Calculated properties

Compound	Symmetry	Case	Theory	Remark	Result	experiment
gadolinium scandate	P21/m	-	DFT-PBEsol	-	VRH shear modulus G 48.36 GPa; polycrystalline Young's modulus (Hill) 120.9 GPa; largest local magnetic moment (spin contribution) 6.851 Bohr magnetons; VRH Poisson's ratio 0.250; longitudinal acoustic velocity (polycrystalline average) 4.892 km/s; shear sound speed (polycrystalline) 2.824 km/s	GdScO3 (Pnma): longitudinal speed of sound 6.567 km/s, transverse speed of sound 3.554 km/s
Ta2Mo2S5Se3	P3m1	Sc_Ta defect (next to 3 S and 3 Se), 1 in 6	rVV10	-	N(E) within ~0.4 eV of E_F 0.347 states/eV per atom	-
AuSn2Bi	R3m	(11-20)-oriented surface, 4.3 Å film	DFT-r2SCAN	-	mean distance to the closest neighbouring atom 2.851 Å; distance between the top and bottom atomic planes of the slab 3.228 Å; shortest interatomic distance d_min 2.740 Å	-
SrO6Br2	Cc	N_O defect (site 6 of 6), 1 in 24	WC	-	M_tot per cell 1 Bohr magnetons; largest local magnetic moment (spin contribution) 0.302 Bohr magnetons	-
TaSnSe2	P-6m2	-	rVV10	doubtful: it includes the strain energy of another functional's geometry	E_f -0.55 eV/atom	-
BaAgF5	P-1	Br_F defect (site 2 of 5), 1 in 20	DFT-r2SCAN	-	c-axis length 7.870 Å; mean shortest interatomic distance from the doping site 2.358 Å; relative change in mean atomic volume 8.684 %	-
NbS	P3m1	Lu substituting for Nb, 1 in 18	DFT-r2SCAN	-	N(E) within ~0.4 eV of E_F 0.571 states/eV per atom	-
Ni2AuInSb	P3m1	-	MACE-MPA-0 (machine-learned potential)	without LO-TO splitting	highest Γ-point phonon frequency 201 cm-1	-
BaSn2Ge2	I4/mmm	neutral V_Ba defect, 25-atom cell	DFT-r2SCAN	-	N(E) within ~0.4 eV of E_F 0.393 states/eV per atom	-
Mg2Cd2Zn4AsTe7	Cm	middle pair	DFT-HSE06	-	calculated widest gap in the density of states around E_F 1.863 eV; calculated occupied-unoccupied gap 0.000 eV	-
WMoSeTe3	-	Bi substituting for Te (site 1 of 3) in a sheet, 1 in 18	TM	-	calculated widest gap in the density of states around E_F 1.049 eV; calculated occupied-unoccupied gap 0.000 eV	-
BaPdAs	P-6m2	(11-20)-oriented surface, 8.6 Å film	TM	-	electron work function 3.22 eV	-
Y2Pt3NiGe4	C222	-	optB88-vdW	-	N(E) within ~0.4 eV of E_F 0.577 states/eV per atom	-
wolframite-type nickel(II) tungstate	-	-	LDA+U	not the ground state	magnetic moment 0.33 μB/atom	-
Sr3AsSb	Pmmn	S substituting for As, 1 in 6	PET-OMat-S (machine-learned potential)	-	substitution energy -1.18 eV	-
YRuRhSn	F-43m	-	DFT-PBEsol	-	calculated bandgap 0.00 eV	-